PBE predicts that As2 Hf3 S3 (space group P-62m, No. 189) has a lattice constant a of 7.188 Å, a lattice constant c of 3.693 Å, a density of 7.853 g/cm³, a mean distance to the nearest neighbour of 2.593 Å and a shortest distance between two atoms of 2.498 Å. When Al4C3 (R-3m) is measured, a = 3.33, c = 24.89 Å (X-ray diffraction) and the density is 2.95 g/cm³ (D71). PBE predicts that rhombohedral aluminum carbide (space group R-3m, No. 166) has a lattice constant a of 3.354 Å, a lattice constant c of 25.12 Å, a density of 2.931 g/cm³, a mean distance to the nearest neighbour of 1.974 Å and a shortest distance between two atoms of 1.928 Å. r2SCAN gives the (001) surface of cubic CsO4Cl (space group F-43m) (4.0 Å film) a mean distance to the nearest neighbour of 1.759 Å, a distance between the film's outermost nuclei of 1.655 Å and a shortest distance between two atoms of 1.449 Å. PBEsol gives the (11-20) face of sulfur (space group Pm-3m, No. 221) (16.0 Å thick film) a surface energy of 0.37 J/m2. r2SCAN predicts that the (0001) surface of Ag3As (space group P63/mmc) (9.6 Å film) (remark: doubtful: it includes the strain energy of another functional's geometry) has a surface energy of 0.72 J/m2. PET-OMAD-S+D3(BJ) (machine-learned potential) predicts that BiGaTa2Se8 (space group P2) has a formation energy of -0.49 eV/atom. PBEsol gives the (110) surface of CsBrF (space group I4/mmm) (6.1 Å film) a calculated smallest direct gap of 2.714 eV. PBEsol gives the point defect Al_{Si} in ordered Ge0.75Si0.25 (space group R3m, No. 160) (sublattice concentration 1/7) (remark: doubtful) a substitution energy of 0.40 eV. PBEsol gives Pd2HgTe3 (space group P-3m1) a volume of 23.9 Å³/atom. LDA predicts that Al1 Ga1 In1 O6 Sc1 (space group R3, No. 146) has a lattice constant a of 5.114 Å and a lattice constant c of 13.60 Å. rSCAN gives NbVMoO8 (space group Cm) (remark: doubtful: it includes the strain energy of another functional's geometry) a formation energy of -2.40 eV/atom. PBEsol gives the neutral point defect N_{i} in hcp palladium (space group P63/mmc, No. 194) (periodic cell with 36 atoms) (remark: doubtful) a density of states within about 0.4 eV of the Fermi level of 1.486 states/eV per atom. revTPSS predicts that GeSiO4 (space group C2221) (remark: doubtful: it includes the strain energy of another functional's geometry) has a formation energy of -2.16 eV/atom. MS2 predicts that a neutral Ti vacancy in AlB2-type TiB2 (space group P6/mmm) (24-atom cell) has a density of states within about 0.4 eV of the Fermi level of 0.183 states/eV per atom. PBEsol gives the (110) face of Co1 Ge1 Ni1 Si1 (space group Pmm2, No. 25) (4.4 Å thick film) a surface energy of 1.30 J/m2. r2SCAN+rVV10 gives N substituting for O in HfOTe (space group P3m1) (16.7% N) a density of states within about 0.4 eV of the Fermi level of 0.128 states/eV per atom. SCAN predicts that the (0001) face of quartz-type germanium dioxide (9.5 Å thick film) (remark: doubtful: it includes the strain energy of another functional's geometry) has a surface energy of 0.80 J/m2. PBEsol predicts that the (110) face of C1 N1 Zr2 (space group P4/mmm, No. 123) (6.9 Å thick film) has a mean distance to the nearest neighbour of 2.251 Å, a distance between the film's outermost nuclei of 4.707 Å and a shortest distance between two atoms of 2.182 Å. PBE+D3(BJ) predicts that 1T-tin diselenide (space group P-3m1, No. 164) has a hole mass (harmonic mean over directions) of 0.512 m_e. Experiment gives MgSb2O6 (P42/mnm) an optical gap of 4.3 eV (powder, optical). HSE06 predicts that trirutile magnesium antimonate has a calculated widest gap near the Fermi level of 3.203 eV and a calculated gap between filled and empty levels of 3.203 eV. PBEsol gives the (001) face of cotunnite-type lead fluoride (15.3 Å thick film) an ionization energy of 6.28 eV. AM05 gives Cd substituting for Al (site 2 of 4) in InAl2N3 (space group P3m1) (1 in 12) a net spin moment of the cell of 0.932 μB and a largest spin moment on one atom of 0.283 μB. HSE06@PBE gives Mo1 Rb4 S3 Se1 (space group R3m, No. 160) a largest spin moment on one atom of 1.363 μB. PBE gives the (11-20) face of C1 Si5 (space group P3m1, No. 156) (7.2 Å thick film) a mean distance to the nearest neighbour of 2.113 Å, a distance between the film's outermost nuclei of 6.508 Å and a shortest distance between two atoms of 1.829 Å. In the lab, NbRu2Al (Fm-3m) shows a volume of 14.43 Å³/atom (diffraction). MACE-MPA-0 (machine-learned potential) gives NbRu2Al (space group P4/mmm) a volume of 14.9 Å³/atom. rev-vdW-DF2 gives an isolated sheet of 3R-niobium diselenide (4-layer) a density of states within about 0.2 eV of the Fermi level of 0.887 states/eV per atom. PBEsol predicts that Co1 Ge2 Ni2 Pd1 Si2 (space group Pm, No. 6) (remark: doubtful: it includes the strain energy of another functional's geometry) has an energy of mixing from CoNi3Ge2Si2 and CoPd3Ge2Si2 in the Pm structure of 15.06 meV/atom. PBEsol+D3(BJ) predicts that the (11-20) face of alpha-lithium aluminate (4.2 Å thick film) (remark: doubtful: it includes the strain energy of another functional's geometry) has a surface energy of 3.01 J/m2. PW91 gives the (10-10) face of Fe2P-type Pt2Ge (space group P-62m, No. 189) (11.9 Å thick film) (remark: doubtful: it includes the strain energy of another functional's geometry) a surface energy of 1.20 J/m2. LDA gives L12-ordered NiPd3 (remark: doubtful) a net magnetic moment of 0.32 μB/atom. RPBE predicts that scandium indium gallium oxide (ScInGa2O6) (space group Cm, No. 8) (remark: doubtful: it includes the strain energy of another functional's geometry) has a formation energy of -1.90 eV/atom. PBE+D3(BJ) predicts that an isolated sheet of 2H-tin disulfide (4-layer) has a cleavage energy of 0.34 J/m2.